Computed values

ilmenite-type MgGeO3 [R-3, No. 148], -0.5% [0001] uniaxial strain / HSE06 / theoretical bandgap energy: 5.94 eV [experimental value: unstrained MgGeO3 (Pbca): optical gap 5.68 eV (polycrystal, 295 K, diffuse reflectance)]
ordered HfSi0.75Ge0.25 [Pmm2, No. 25] / r2SCAN (remark: without LO-TO splitting) / highest optical phonon frequency at Γ: 360 cm-1